DFT results

MgS in P42/mnm, on the lattice of MgSe
functional: HSE06 hybrid DFT
mean nearest-neighbour distance: 2.569 Å
⟨dNN⟩ (S site, 4-fold coordination): 2.571 Å

Ca₃Au₂ in P3̄m1, #164
functional: DFT (PBEsol)
N(E) within ~0.2 eV of EF: 0.759 states/eV per atom
modulus of rigidity (Hill average): 15.70 GPa
E_VRH: 41.85 GPa
C11: 61.51 GPa
C12: 31.61 GPa
C13: 32.83 GPa

MnGa2Sn6 in P-62m
functional: DFT (PBEsol)
remark: not the ground state
V/N: 22.4 Å^3/atom

CaMg₂SeS₂ in Immm, #71
functional: PET-MAD-S 1.6 (machine-learned potential)
V/N: 20.6 Å^3/atom

ordered MgZn₀.₂₅Cd₀.₇₅Ga in P4̄3m, #215
functional: r2SCAN+SOC
N(E) within ~0.4 eV of EF: 0.335 states/eV per atom

Hf₂PdIr in Fm3̄m, #225
functional: WC
V/N: 17.5 Å^3/atom

Rb₂ThBr₂I₄ in C2/m, #12, using the Cs₂ThBr₂I₄ cell parameters
functional: r2SCAN meta-GGA
mean nearest-neighbour distance: 3.140 Å
⟨dNN⟩ (Rb site, 11-fold coordination): 4.141 Å

LiF in P6₃/mmc, #194
functional: r2SCAN+D3(BJ)-ATM
remark: without LO-TO splitting
ω_max(Γ): 465 cm⁻¹
measured: LiF (Fm-3m): highest zone-centre phonon 305.2 cm⁻¹